Q: What does vdW-DF2 give for Cs3RbCa4As2Sb2 (space group I4mm)?
A: The average volume per atom is 42.0 Å³ per atom.

Task: estimate the GAM result for Ti₃Fe₂Pd (space group P4/mmm).
Answer: average volume per atom 13.9 Å³ per atom

Task: estimate the PBEsol+U result for Mg₂NiO₃ (space group Immm) (ε_[100] = -1.5%, uniaxial).
Answer: average volume per atom 9.0 Å³ per atom

Task: estimate the vdW-DF2 result for Sc₆NiRu₂Ir₃ (space group C2/m).
Answer: average volume per atom 17.6 Å³ per atom

Task: estimate the HSE06 result for Cu2Sb-type MnAlGe (space group P4/nmm) (remark: doubtful).
Answer: average volume per atom 16.5 Å³ per atom
Experiment gives it a volume of 15.15 Å³/atom (diffraction).

Task: estimate the LDA result for CaBe2P2 (space group P-3m1).
Answer: average volume per atom 15.3 Å³ per atom

Task: estimate the HSE06 result for Pb₆CdSTe₆ (space group R3m).
Answer: average volume per atom 32.3 Å³ per atom

Task: estimate the r2SCAN result for Sn4SSe2Te (space group P4mm).
Answer: average volume per atom 28.5 Å³ per atom